DFT results

Calculations on Ga<sub>4</sub>CdSe<sub>7</sub> in C2/c, monoclinic with evGW0@r2SCAN yield a calculated band gap of 1.1 eV.

Calculations on CdPd<sub>2</sub> in C2/m, monoclinic (lattice parameters set to Pd<sub>2</sub>In values) with PBEsol yield a density of states within about 0.2 eV of the Fermi level of 0.472 states/eV per atom, a shear modulus (Hill average) of 44.84 GPa, a Young's modulus (Hill average) of 121.4 GPa, a Poisson's ratio (Hill average) of 0.354, a longitudinal speed of sound in a polycrystal of 4.216 km/s and a transverse speed of sound in a polycrystal of 2.005 km/s.

With PBEsol, we obtain for SrTeO3 in P21/c a mean electron mass of 1.09 electron masses.

With MACE-MPA-0 (machine-learned potential), we obtain for Sc<sub>4</sub>PAsBi<sub>2</sub> in P2/m, monoclinic ((010)-plane biaxial strain: -2%) a volume of 23 Å³ per atom.

With r2SCAN, we obtain for MgPb<sub>5</sub>Se<sub>3</sub>Te<sub>3</sub> in P3m1, trigonal ((11-20)-plane biaxial strain: -1.5%) a calculated band gap of 0.7 eV.

Calculations on GaPt<sub>5</sub>As in P4/mmm, tetragonal (shear strain of +4.5% between the [100] and [001] directions) with r2SCAN yield a density of states within about 0.2 eV of the Fermi level of 0.171 states/eV per atom, an energy relative to the unstrained cell of 7.582 meV/atom and a shear stress of 3.393 GPa.

Calculations on C<sub>2</sub>H<sub>18</sub>CdN<sub>2</sub>O<sub>12</sub>S<sub>2</sub> in P-1, triclinic (at 1 GPa) with rVV10 yield a lattice constant a of 6.909 Å, a lattice constant b of 7.177 Å, a lattice constant c of 7.367 Å, a density of 2.225 g/cm³, a mean distance to the nearest neighbour of 1.194 Å and a shortest distance from Cd to its first shell of neighbours of 2.293 Å. In experiments on C2H18CdN2O12S2 (P-1), a = 6.911, b = 7.306, c = 7.363 Å (single crystal, 293 K, single-crystal X-ray diffraction, on the paper's own axes).

With rev-vdW-DF2, we obtain for Pt<sub>3</sub>CrSe<sub>8</sub> in C2/m, monoclinic a density of states within about 0.4 eV of the Fermi level of 0.278 states/eV per atom, a spin polarisation near the Fermi level of 16.05 % and a largest spin moment on one atom of 2.752 μB.